Calculated properties

Within hybrid DFT (HSE06), ordered KAuI1.5Cl0.5 [Cm] is found to have a theoretical band gap of 4.02 eV.
CdLaMg2P3 [P63/mmc] was studied in DFT-PBEsol, where its elastic constant C13 equals 32.98 GPa, its elastic constant C33 equals 103.4 GPa, its elastic constant C44 equals 25.40 GPa, its Poisson's ratio (Hill average) equals 0.279, its longitudinal speed of sound in a polycrystal equals 5.266 km/s and its transverse speed of sound in a polycrystal equals 2.914 km/s.
cubic BaNbO3 was studied in TPSS, where its volume equals 13.8 Å³ per atom. Measurements on BaNbO3 (Pm-3m) find a volume of 13.18 Å³/atom (diffraction).
Within DFT-PBEsol, AgS2Sc [P3m1] is found to have an elastic Debye temperature of 265.4 K.